Computed values

We ran PBEsol on iridium trifluoride (IrF3) in R-3c, #167 (remark: doubtful) and found that its ε(0) is 7.6.

When alpha-lithium nitride ((0001) biaxial strain, ε = -1%) is calculated with r²SCAN, the ε(0) is 9.6. Measurements on unstrained Li3N (P6/mmm) find a static permittivity of 6 (along c, infrared reflectivity).

When Br6PtSr in R-3, #148 is calculated with PBEsol, the ε(0) is 8.7.

We ran PBEsol on CKNS in Pbcm, #57 (+2% uniaxial deformation along [100]) and found that its ε(0) is 6.3. Measurements on unstrained CKNS (Pbcm) find a static permittivity of 7.9 (298 K, at 2 MHz).

When LiOsSnTa in F-43m, #216 is calculated with PBEsol, the ε(0) is 37.8.

We ran PBEsol on AgAuO2Pb in C2/c, #15 (remark: doubtful) and found that its ε(0) is 15.1.

We ran PBEsol on zinc metasilicate (ZnSiO3) in Amm2, #38 and found that its ε(0) is 6.1.

When GaAl4N5 in I-4 (+3% uniaxial strain along [110]) is calculated with PBEsol, the ε(0) is 9.0.

We ran PBEsol on K4O5W in I4, #79 and found that its ε(0) is 7.9.

We ran PBEsol on MgZn2O3 in I-4m2 and found that its ε(0) is 8.3.

We ran r²SCAN on YTa7O19 in P-6c2 (+1.5% biaxial strain in the (0001) plane, other dimensions held) and found that its ε(0) is 47.9.

When BaHSeI in P63mc is calculated with PBEsol, the ε(0) is 7.3.

When AgLiSc2Se4 in I-4, #82 is calculated with PBEsol, the ε(0) is 9.0.

We ran PBEsol on INaO6Pt in P312, #149 and found that its ε(0) is 7.9.

We ran PBEsol on Br3Zn in C2, #5 and found that its ε(0) is 6.2.

When SNAS (Al3NbO14Si2Sr3) is calculated with PBEsol, the ε(0) is 12.5.

When SSeSrZn in R3m, #160 is calculated with PBEsol, the ε(0) is 33.8.

We ran PBEsol on AgScSe4Si in I-4, #82 and found that its ε(0) is 10.9.

When alpha-H2O4U ((100) biaxial strain, ε = +3%) is calculated with r²SCAN+D3(BJ), the ε(0) is 9.3.

When double perovskite Ba2CdO6W (under an applied pressure of 3 GPa) is calculated with PBEsol, the ε(0) is 36.6.

We ran PBEsol on chalcopyrite magnesium silicon nitride ((001) biaxial strain, ε = +2.4%) and found that its ε(0) is 9.7. Experiment gives unstrained MgSiN2 (Pna21) a static permittivity of 10 (powder).

We ran r²SCAN+D3(BJ)-ATM on AuK3Na2O2Te in P-4m2, #115 and found that its ε(0) is 11.4.

When LaScSe3 in P21/m, #11 is calculated with PBEsol (remark: doubtful), the ε(0) is 23.4.

We ran PBEsol on YTaO4 in P21 and found that its ε(0) is 23.3.

We ran PBEsol on HgKN3O6 in R3, #146 and found that its ε(0) is 9.8.

We ran r²SCAN on Cs2S4U in I4/mmm, #139 (remark: doubtful) and found that its ε(0) is 18.9.

When ordered In0.25Al0.75P in Amm2, #38 is calculated with PBEsol, the ε(0) is 11.3.

When hexalithium uranate (Li6UO6) in R-3m, #166 (+3% equibiaxial strain in (0001), other strain components zero) is calculated with r²SCAN+D4, the ε(0) is 7.2.

When sodium indate (NaInO2) in R-3m, #166 is calculated with PBEsol, the ε(0) is 10.4.

We ran PBEsol on BGaN2 in P3m1, #156 and found that its ε(0) is 10.5.

We ran PBEsol on parawollastonite-type cadmium metasilicate (-1% uniaxial deformation along [010]) and found that its ε(0) is 8.8.

When AsBaCdF in P4/nmm, #129 is calculated with PBEsol (remark: doubtful), the ε(0) is 19.3.